How well do first-principles methods describe NaSCN (Pnma)?

### Density
| source | value | notes |
|---|---|---|
| expt. | 1.73 g/cm³ | - |
| PBE | 1.68 g/cm³ | calculated |
| HSEsol | 1.8 g/cm³ | calculated |
| HSE06 | 1.718 g/cm³ | calculated |
| r²SCAN | 1.79 g/cm³ | calculated |
| r²SCAN+rVV10 | 1.86 g/cm³ | calculated |

### Volume
| source | value | notes |
|---|---|---|
| expt. | 19.36 Å³/atom | diffraction |
| PBEsol | 18.81 Å³/atom | calculated |
| PBE | 20.03 Å³/atom | calculated |
| r²SCAN+rVV10 | 18.12 Å³/atom | calculated |
| PET-MAD-S 1.6 (machine-learned potential) | 18.85 Å³/atom | calculated |
| the RPA on the volume (on PBEsol's orbitals) | 18.66 Å³/atom | calculated |
| HSE06 | 19.59 Å³/atom | calculated |
| r²SCAN+D3(BJ) | 18.15 Å³/atom | calculated |
| r²SCAN | 18.81 Å³/atom | calculated |
| HSEsol | 18.66 Å³/atom | calculated |

### Formation energy
| source | value | notes |
|---|---|---|
| expt. | -41.73 kcal/mol, or -0.4524 eV/atom | formation enthalpy, thiocyanate, 298 K |
| expt. | -170.5 kJ/mol, or -0.44178 eV/atom | formation enthalpy, 298 K |
| expt. | -40.36 kcal/mol, or -0.4375 eV/atom | formation enthalpy |
| r²SCAN+rVV10 | -0.451 eV/atom | calculated |
| the RPA on formation and cohesion (on r²SCAN's orbitals) | -0.45 eV/atom | calculated |
| r²SCAN | -0.447 eV/atom | calculated |
| r²SCAN+D3(BJ) | -0.514 eV/atom | calculated |
| HSEsol | -0.354 eV/atom | calculated |
| HSE06 | -0.383 eV/atom | calculated |
| PET-MAD-S 1.6 (machine-learned potential) | -0.5 eV/atom | calculated |
| PBE | -0.355 eV/atom | calculated |
| PBEsol | -0.34 eV/atom | calculated |